Calculated properties

| Compound | Space group | Case | Theory | Remark | Result | experiment |
|---|---|---|---|---|---|---|
| CuNiScLa | Amm2, no. 38 | - | DFT-PBEsol | doubtful | Fermi velocity averaged over the Fermi surface 2.911 10⁵ m/s | - |
| GaPt$_5$ | Cmmm, no. 65 | - | GAM | - | theoretical energy gap 0.00 eV | - |
| Zn8SeTe7 | P3m1 | -1% biaxial strain in the (10-10) plane | Stillinger-Weber (force field) | - | strain-induced change in total energy 1.558 meV atom⁻¹; average in-plane stress (tensile positive) -0.915 GPa | - |
| ScRbF$_2$Cl$_2$ | P4/mmm, no. 123 | - | r2SCAN+D3(BJ) | - | volume 22.9 Å³ per atom | - |
| PtAu | P63/mmc | - | HISS | - | theoretical energy gap 0.00 eV | Au0.5Pt0.5 (alloy): band gap 0 eV (metallic, no gap) |
| FeIr4Ge3 | P4/mmm | - | WC | - | D(E) averaged from about 0.2 eV below to about 0.2 eV above E$_F$ 0.908 states/eV per atom; spin polarization near the Fermi level -32.36 %; largest local magnetic moment (spin contribution) 2.827 Bohr magnetons | - |
| PdRb$_2$SeS | C2/m, no. 12 | - | DFT-PBEsol | doubtful | ⟨ε$_∞$⟩ 6.144; long-wavelength index of refraction (isotropic average) 2.479 | - |
| ZrS$_2$ | R$\bar{3}$m, no. 166 | +0.5% (0001) biaxial strain | HSE06+D3(BJ) | - | lowest q = 0 optical phonon frequency ν$_{opt}$ (minus sign if imaginary) 26.43 cm⁻¹ | - |
| HfGeO$_4$ | I$\bar{4}$m2, no. 119 | - | DFT-PBEsol | - | volume 12.2 Å³ per atom | HfGeO4 (I41/a): volume 10.34 Å³/atom (diffraction) |
| ordered TiSi$_{0.25}$Ge$_{0.75}$ | Cm, no. 8 | at the lattice parameters of Sn$_4$SiGe$_3$ | AM05 | - | D(E) averaged from about 0.2 eV below to about 0.2 eV above E$_F$ 1.066 states/eV per atom; spin polarization near the Fermi level -0.89 %; largest local magnetic moment (spin contribution) 0.492 Bohr magnetons | - |
| WPdNi4 | F-43m | - | AM05 | - | D(E) averaged from about 0.2 eV below to about 0.2 eV above E$_F$ 0.821 states/eV per atom | - |
| YZrPb | P4/nmm | - | OFR2 | - | D(E) averaged from about 0.2 eV below to about 0.2 eV above E$_F$ 0.715 states/eV per atom | - |
| WAs$_2$ | C2/m, no. 12 | biaxially strained by +1% in the (001) plane, cell otherwise fixed | DFT-PBEsol | without LO-TO splitting | highest phonon wavenumber at q = 0 (without LO–TO splitting) 282 cm⁻¹ | - |
| ordered MgS$_{0.25}$Se$_{0.75}$ | Pm$\bar{3}$m, no. 221 | uniaxially strained by -0.8% along [110] | DFT-PBEsol | doubtful: the k-mesh, or the interpolation on it, may be too coarse | orientation-averaged phonon thermal conductivity at 300 K 7.951 W/mK; κ$_l$,avg (300 K, no isotope scattering) 8.101 W/mK | - |
| CdNi$_2$Ba | R$\bar{3}$m, no. 166 | - | DFT-HSE06 | - | bulk elastic modulus 53 GPa | - |
| TaRbOI2Br2 | C2, monoclinic | - | HSE06+D3(BJ) | - | shear modulus (VRH average) 15.11 GPa; polycrystalline Young's modulus (Hill) 36.70 GPa; highest Γ-point phonon frequency of the simulation cell 596.7 cm⁻¹; mixing energy relative to RbTaOBr$_4$ and RbTaOI$_4$ in the C2 structure 1.102 meV atom⁻¹; Voigt-Reuss-Hill Poisson ratio ν$_{VRH}$ 0.214; longitudinal sound speed in the polycrystalline material 2.728 km s⁻¹ | - |
| Tl$_2$BaS$_2$Se$_2$ | Cccm, no. 66 | - | DFT-r2SCAN | - | hole effective mass (harmonic mean over directions) 0.710 m_e | - |
| FeB | Cmcm, no. 63 | +1.2% (001) biaxial strain | DFT-r2SCAN | - | net spin moment 0.98 μB per atom | unstrained FeB (Pnma): saturation moment per atom 0.56 μB (extrapolated to 0 K) |
| MoTiSb | I4mm, no. 107 | - | RPA@r2SCAN | - | heat of formation -0.22 eV/atom | - |
| Ti3TaN | Pm-3m | - | DFT-PBEsol | - | D(E) averaged from about 0.2 eV below to about 0.2 eV above E$_F$ 0.549 states/eV per atom; shear modulus (VRH average) 95.69 GPa; polycrystalline Young's modulus (Hill) 246.2 GPa; C11 291.3 GPa; C12 142.4 GPa; C44 113.2 GPa | - |
| ordered Mg$_{0.75}$Hg$_{0.25}$O | P$\bar{6}$m2, no. 187 | - | AM05 | - | hole effective mass (harmonic mean over directions) 0.488 m_e; shear modulus (VRH average) 21.36 GPa; polycrystalline Young's modulus (Hill) 60.45 GPa; C11 142.3 GPa; C12 132.3 GPa | - |
| Sr$_3$Si$_5$ | P$\bar{6}$2m, no. 189 | - | DFT-HSE06 | - | lowest q = 0 optical phonon frequency ν$_{opt}$ (minus sign if imaginary) 109.8 cm⁻¹ | - |
| AlLiCs$_2$Cl$_6$ | Fm$\bar{3}$m, no. 225 | +0.75% (111) biaxial strain | DFT-HSE06 | - | cell length a 10.19 Å; ρ 3.214 g/cm3; average nearest-neighbor distance 2.641 Å; minimum distance from Al to its nearest neighbors 2.355 Å; longest Al bond length in the first coordination shell 2.355 Å; strain along the (111) plane normal -0.330 % | - |
| ScSbNi2O6 | R3 | -1% biaxial strain in the (11-20) plane | DFT-HSE06 | not the ground state | lowest q = 0 optical phonon frequency ν$_{opt}$ (minus sign if imaginary) 181.7 cm⁻¹ | - |
| B$_5$N$_3$PAs | Imm2, no. 44 | +1.5% (100) biaxial strain | DFT-HSE06 | - | theoretical minimum direct band gap 1.327 eV | - |
| Mg5ZnO6 | P-6m2 | - | DFT-HSE06 | - | volume 11.1 Å³ per atom | - |
| Al$_6$As$_5$Sb | P$\bar{4}$m2, no. 115 | - | B3PW91 | - | theoretical energy gap 2.20 eV | - |
| CuBaAs$_2$ | Cmcm, no. 63 | biaxially strained by -1.5% in the (001) plane, cell otherwise fixed | DFT-HSE06 | - | D(E) averaged from about 0.2 eV below to about 0.2 eV above E$_F$ 0.224 states/eV per atom | - |
| RbGeH$_3$ | P2$_1$/m, no. 11 | - | DFT-PBEsol | - | ⟨ε$_∞$⟩ 3.850; long-wavelength index of refraction (isotropic average) 1.962 | - |
| γ-PbCsI$_3$ | - | -2.4% [100] uniaxial strain, lateral dimensions fixed | DFT-r2SCAN | - | theoretical energy gap 2.86 eV | - |
| V$_2$BiLuO$_8$ | I$\bar{4}$m2, no. 119 | - | DFT-PBEsol | - | m$_e$* 1.46 m_e | - |
| TaLiNa$_2$S$_4$ | P$\bar{4}$2m, no. 111 | uniaxially strained by +2% along [100] | DFT-PBEsol | - | strain-induced change in total energy 1.059 meV atom⁻¹; applied uniaxial stress (σ > 0 for tension) 0.468 GPa | - |